DFT results

Within DFT (PBEsol), a BaO$_{6}$Br$_{2}$(110) slab (C2/c) (12.3 Å film) is found to have a theoretical band gap of 4.12 eV.
Zr6C2NSe3 (C2/m) was studied in r2SCAN meta-GGA, where its lattice constant a equals 6.049 Å, its lattice constant b equals 10.47 Å and its lattice constant c equals 6.571 Å.
Experiment gives MnN (theta-MnN, tetragonally distorted NaCl type, I4/mmm) an ordered moment of 3.3 μB (for Mn, 300 K, neutron powder diffraction). Within BEEF-vdW, tetragonal manganese mononitride is found to have a density of states within about 0.4 eV of the Fermi level of 0.411 states/eV per atom and a largest spin moment on one atom of 3.267 μB.
Neutral $\mathrm{V_{Ra}}$ in RaSr$_{2}$F$_{6}$ (I4/mmm) (36-atom cell) was studied in r²SCAN+D4, where its net spin moment of the cell equals 2 μB and its largest spin moment on one atom equals 0.188 μB.
The (100) surface of CaRuCoAs2 (I-4m2) (7.9 Å film) was studied in DFT (PBEsol), where its density of states within about 0.2 eV of the Fermi level equals 0.681 states/eV per atom.
Mo$_{3}$VTeSSe$_{6}$ (Pm) was studied in MACE-MPA-0 (machine-learned potential) (remark: doubtful: it includes the strain energy of another functional's geometry), where its formation energy equals -0.63 eV/atom.
Within optB88-vdW, a neutral Al interstitial in CaAl2S2Se2 (Cccm) (56-atom cell) is found to have a net spin moment of the cell of 1 μB and a largest spin moment on one atom of 0.410 μB.
a HfZr$_{4}$Zn(110) slab (P4/mmm) (8.9 Å film) was studied in r2SCAN meta-GGA, where its density of states within about 0.2 eV of the Fermi level equals 1.521 states/eV per atom.
Nb$_{16}$MoRh$_{15}$ (I4/mmm) was studied in HSE06 hybrid DFT, where its density of states within about 0.4 eV of the Fermi level equals 0.708 states/eV per atom.
Within HSE12, Hf$_{2}$NiZnN (P4/nmm) is found to have a theoretical band gap of 0.00 eV.
A vanadium-for-cadmium substitution in hawleyite (cadmium sulphide) (1 in 16) was studied in r2SCAN meta-GGA, where its substitution energy equals 0.46 eV.
Within r2SCAN meta-GGA, the (110) surface of Na3BrI2 (I4/mmm) (12.6 Å film) is found to have an ionization potential of 6.36 eV.
Within sX-LDA, an AcAt$_{3}$(0001) slab (P6$_{3}$/m) (7.4 Å film) is found to have an ionization potential of 6.39 eV.
Neutral $\mathrm{V_{W}}$ (next to 3 Mo, 3 Ta and 2 W) in Ta$_{4}$W$_{3}$Mo$_{4}$ (C2/m) (44-atom cell) was studied in SG4, where its density of states within about 0.4 eV of the Fermi level equals 0.639 states/eV per atom.
$\mathrm{Pd_{Au}}$ (site 1 of 2) in Au$_{3}$Ag$_{12}$Cu (P4/mmm) (1 in 6) was studied in DFT (PBEsol), where its substitution energy equals -0.03 eV.
Within r²SCAN+rVV10, CrPS$_{4}$ (chromium thiophosphate) (C2/m) is found to have a formation energy of -0.70 eV/atom.
$\mathrm{Co_{Cu}}$ (site 2 of 3) in Ca$_{2}$Cu$_{4}$AlGe$_{3}$ (C222) (1 in 12) was studied in DFT (PBEsol), where its substitution energy equals -0.01 eV.
Within DFT (PBEsol), a (100) film of CaZnAl (about 9 Å thick (on the ordered crystal's own axes), with In for the outermost Al) is found to have a work function of 3.76 eV.
monoclinic CePd2Al3In5 (No. 8) was studied in HSE12s, where its magnetic moment equals 0.09 μB/atom.
Within DFT (PBEsol), Sn substituting for Zn in wurtzite ZnSe (P63mc) (1 in 18) is found to have a substitution energy of 1.80 eV.
In experiments on undoped HfO2 (phase not stated), the band gap is 5.6 eV. Within DFT (PBEsol), $\mathrm{Te_{Hf}}$ in t-hafnia (1 in 16) is found to have a theoretical widest gap near the Fermi level of 3.504 eV and a theoretical gap between filled and empty levels of 3.504 eV.
Ti$_{3}$InAl$_{2}$ (P4/mmm) was studied in r²SCAN+SOC, where its volume equals 17.0 Å³/atom.
Within r2SCAN meta-GGA, In2GaAsSb2 (I-4m2) is found to have a formation energy of -0.27 eV/atom.
Within HSE06 hybrid DFT, S substituting for As (site 2 of 4) in Ga8As5Sb3 (P-4) (1 in 10) is found to have a theoretical widest gap near the Fermi level of 0.713 eV and a theoretical gap between filled and empty levels of 0.000 eV.